Simulation summary

| formula | space group | theory | ΔE$_f$ [eV per atom] | lab value |
|---|---|---|---|---|
| Be$_{11}$C$_4$N$_2$ | C2/m | r²SCAN+rVV10 | -0.53 | - |
| cesium mercury sulfide Cs$_2$HgS$_2$ | I4/mmm | DFT-r2SCAN | -1.03 | - |
| YH$_2$Br | R-3m | r²SCAN+rVV10 | -1.26 | - |
| nickel indium fluoride NiInF$_6$ | C2 | r²SCAN+U | -2.30 | - |
| RbLaF4 | P4/mmm | DFT-PBEsol | -3.70 | - |
| MgCu2-type Pt$_2$Nd | - | DFT-PBE | -1.03 | formation enthalpy -293.8 kJ/mol, or -1.015 eV/atom (powder, direct synthesis calorimetry) |
| barium iron oxide BaFeO$_2$ | Fmm2 | r²SCAN+U | -2.21 | - |
| yttrium beryllium arsenide YBe$_3$As$_3$ | R-3 | DFT-r2SCAN | -0.66 | - |
| potassium mercury scandium telluride KHgScTe$_3$ | R3m | r²SCAN+rVV10 | -1.01 | - |
| Mn$_2$O$_4$H | Pmc2$_1$ | r²SCAN+U | -1.75 | - |
| vanadium oxide V$_5$O$_{11}$ | P-1 | r²SCAN+U | -2.37 | - |
| vanadium osmium silicide V$_2$Os$_3$Si | P-3m1 | DFT-r2SCAN | -0.39 | - |